First-principles data

[GGA-PBEsol] orthorhombic TiPtSi2 (Pmn21, no. 31), (100) surface, film 4.0 angstroms in thickness: vacuum work function = 4.7 eV
[GGA-PBE] orthorhombic TiVSi4 (Amm2, no. 38), (010) surface, film 5.2 angstroms in thickness: vacuum work function = 4.5 eV
[GGA-PBE] epsilon-FeSi (P213, no. 198), (001) surface, film 4.4 angstroms in thickness (remark: doubtful): vacuum work function = 4.7 eV
[GGA-PBEsol] MoFeP (Pnma), (100) surface, 8.8 Å film (remark: doubtful): vacuum work function = 4.9 eV
[rev-vdW-DF2] HfMo (Cmmm), (010) surface, 9.8 Å film: vacuum work function = 4.3 eV
[GGA-PBE] hexagonal Re (P63/mmc, no. 194), (0001) surface, film 6.7 angstroms in thickness: vacuum work function = 5.0 eV; vs experiment: Re (hcp, P63/mmc): work function = 5.5 eV ((0001) face, highest reported value)
[GGA-PBEsol] orthorhombic TaNbCN (Pmm2, no. 25), (010) surface, film 11.0 angstroms in thickness: vacuum work function = 3.6 eV
[GGA-PBEsol] alpha-MoB2 (P6/mmm), (11-20) surface, 10.6 Å film: vacuum work function = 5.3 eV
[GGA-PBE] fluorite-type CoSi2, (110) surface, film 7.6 angstroms in thickness: vacuum work function = 5.0 eV; vs experiment: CoSi2 (Fm-3m): work function = 4.77 eV (photoemission in ultrahigh vacuum)
[GGA-PBE] B2 IrAl (Pm-3m, no. 221), (110) surface, film 8.5 angstroms in thickness: vacuum work function = 5.1 eV
[DFT-LDA] monoclinic Ti2Sn2S7Se (Cm, no. 8), sheet, layer number N = 1 (remark: doubtful): vacuum work function = 6.4 eV
[GGA-PBE] tetragonal AgCuIn4 (I422, no. 97), (100) surface, film 10.2 angstroms in thickness: vacuum work function = 3.7 eV
[GGA-PBE] ullmannite-type PdSbSe, (001) surface, film 12.6 angstroms in thickness: vacuum work function = 4.7 eV
[DFT-LDA] Ag2InSn, (010) film, film thickness ~10 Å, plane indexed on the ordered lattice, Au replacing the outermost In atoms: vacuum work function = 4.7 eV
[rSCAN] orthorhombic CaBi2 (Cmcm, no. 63), (001) surface, film 6.8 angstroms in thickness: vacuum work function = 4.1 eV
[rev-vdW-DF2] rhombohedral CrPI (R3m, no. 160), sheet, 2L (remark: doubtful): vacuum work function = 4.6 eV
[GGA-PBEsol] HfZrSn2Se8, sheet (remark: doubtful): vacuum work function = 5.8 eV
[GGA-PBEsol] vacancy-ordered double perovskite Rb2WCl6 (Fm-3m), (111) surface, 5.7 Å film: vacuum work function = 3.9 eV
[r2SCAN+D3(BJ)-ATM] tetragonal SnCuO2 (P4mm, no. 99), sheet, 2L (remark: doubtful): vacuum work function = 5.4 eV
[DFT-LDA] trigonal PtSeTe (P3m1, no. 156), sheet, 3L (remark: doubtful): vacuum work function = 5.5 eV
[GGA-PBE] TaNb3, (110) film, approximately 12 Å thick: vacuum work function = 4.6 eV
[vdW-DF2] rhombohedral Ti2CN (R-3m, no. 166), (11-20) surface, film 4.5 angstroms in thickness: vacuum work function = 3.8 eV
[GGA-PBEsol] zinc-blende InBi, (110) surface, film 12.1 angstroms in thickness: vacuum work function = 4.1 eV
[PBE+D3(BJ)] TaSSe (P63mc), sheet, 1 layer (remark: doubtful): vacuum work function = 5.5 eV
[GGA-PBE] L12 TaCo3, (111) surface, film 10.4 angstroms in thickness: vacuum work function = 4.7 eV
[DFT-LDA] MoS2, I atom occupying a S lattice site in a sheet, 4.17% I doping (remark: doubtful): vacuum work function = 4.6 eV
[DFT-LDA] tetragonal Na2Au (I4/mcm, no. 140), (101) surface, film 6.5 angstroms in thickness: vacuum work function = 2.9 eV
[GGA-PBE] hexagonal MgBC (P-6m2, no. 187), (11-20) surface, film 7.1 angstroms in thickness: vacuum work function = 3.3 eV
[DFT-LDA] AgO, (101) film, about 8 Å thick, with Se for the outermost O: vacuum work function = 5.4 eV
[RPBE] MnP-type NiSi (Pnma, no. 62), (001) surface, film 5.5 angstroms in thickness: vacuum work function = 4.2 eV; vs experiment: NiSi (Pnma): work function = 4.82 eV
[GGA-PBE] B2 HfRu, (110) surface, film 11.5 angstroms in thickness: vacuum work function = 4.4 eV
[DFT-LDA] hexagonal AgAl (P-6m2, no. 187), (11-20) surface, film 4.5 angstroms in thickness: vacuum work function = 4.6 eV